DFT (PBE) predicts that TiMo3 (R-3m) has a N(E) within ~0.2 eV of E_F of 0.788 states/eV per atom and a ⟨v_F⟩ of 5.402 10⁵ m/s.
DFT (r2SCAN) gives Ru4Sn3Si (R3) a crystal density of 10.06 g/cm3, a nearest-neighbor distance averaged over all atoms of 2.518 Å, a unit cell dimension a of 7.276 Å, a lattice parameter c of 8.518 Å and a mean distance d_avg of the 13 nearest atoms from the Sn site of 2.928 Å.
SevenNet-0 (machine-learned potential) gives Au2In6Sn (P-3m1) (+1.2% biaxial strain in the (0001) plane) a strain energy E_s of 0.654 meV/atom and an average in-plane stress (σ_xx + σ_yy)/2 (tensile > 0) of 0.330 GPa.
rev-vdW-DF2 gives MgSn2O3 (P4mm) a volume of 18 Å3/atom.
DFT (LDA) predicts that cadmium selenide (P6_3/mmc) has a volume of 26 Å3/atom. When CdSe (P63mc) is measured, the volume is 28.05 Å³/atom (diffraction).
DFT (PBE) gives La2AgGa (P4/mmm) (at 6 GPa) a volume of 25 Å3/atom.
DFT (LDA) predicts that Ga3BSb4 (P3m1) (remark: doubtful) has a N(E) within ~0.2 eV of E_F of 0.058 states/eV per atom.
DFT (r2SCAN) predicts that TiPN3 (Amm2) has a unit cell dimension a of 2.823 Å, a b lattice parameter of 5.312 Å, a lattice parameter c of 8.483 Å, a crystal density of 3.155 g/cm3 and a nearest-neighbor distance averaged over all atoms of 1.694 Å.
PET-MAD-S 1.6 (machine-learned potential) gives KInTe2 (I4/mcm) (+3% biaxial strain in the (110) plane) a strain energy E_s of 8.619 meV/atom and an average in-plane stress (σ_xx + σ_yy)/2 (tensile > 0) of 1.232 GPa.
DFT (PBEsol) gives B1 yttrium mononitride (+1.6% biaxial strain in the (001) plane) a volume of 15 Å3/atom. Measurements on unstrained YN (Fm-3m) find a volume of 14.65 Å³/atom (diffraction).
MACE-MPA-0 (machine-learned potential) gives ST12 carbon a B_0 of 442 GPa. Experimentally, C (diamond, Fd-3m) has a bulk modulus of 442 GPa (ultrasonic measurement).
PET-MAD-S 1.6 (machine-learned potential) predicts that Si3P4 (P31c) (remark: without LO-TO splitting) has a maximum zone-center phonon frequency (no LO-TO splitting) of 532 cm-1. In the lab, Si3P4 (P-43m) shows a highest zone-centre phonon of 494 cm⁻¹ (nanostructure, infrared absorption).